DFT results

sinoite (disilicon dinitride oxide), (001) biaxial strain, ε = -0.8% by DFT (PBEsol) → longest distance from O to its first shell of neighbours 1.630 Å, strain normal to the (001) plane 0.186 %
orthorhombic Ge1 Hf1 S8 Zr2 in C222, #21 by DFT (PBE) → mean electron effective mass 0.49 electron masses
trigonal Al1 As2 Ga2 P1 in P3m1, #156 by r2SCAN meta-GGA → static dielectric constant 11.8
InGa2As3 in C222 by DFT (PBEsol) → formation energy -0.26 eV per atom
Hf6CN5 in P-3m1 by LAK → density of states within about 0.4 eV of the Fermi level 0.265 states/eV per atom
monoclinic Hf1 S2 Se2 W1 in Pm, #6, lattice fixed to that of WMoS2Se2 by r2SCAN meta-GGA → density of states within about 0.4 eV of the Fermi level 0.434 states/eV per atom
Pb2BiTaO6 in I4/m by DFT (PBE) → mean electron effective mass 0.39 electron masses
D0a NbNi3, (001) biaxial strain, ε = -3% by r2SCAN meta-GGA → volume 11.7 Å³ per atom [lab value: unstrained NbNi3 (Pmmn): volume 12.44 Å³/atom (diffraction)]